Sr2BiTaO6 in Pmm2
functional: DFT-PBE
mass density: 6.286 g/cm3
average nearest-neighbor distance: 2.105 Å
a: 4.008 Å
b-axis length: 7.913 Å
unit-cell parameter c: 5.507 Å
avg. NN distance at the Sr site (8 neighbors): 2.809 Å

KNiPS4 in P42/mnm, +1% equibiaxial strain in (001)
functional: DFT-r2SCAN
a: 8.363 Å
unit-cell parameter c: 10.75 Å
mass density: 2.271 g/cm3
average nearest-neighbor distance: 2.249 Å
shortest P–X distance (X in the first shell): 2.038 Å
maximum distance from P to its first-shell neighbors: 2.043 Å

HfSiO4 in Cmmm
functional: DFT (LDA)
average volume per atom: 10 Å³ per atom
observed: HfSiO4 (I41/amd): volume 10.73 Å³/atom (diffraction)

YAg3 in Fm-3m
functional: r2SCAN+rVV10
remark: doubtful: it includes the strain energy of another functional's geometry
formation energy from the elements: -0.2 eV atom⁻¹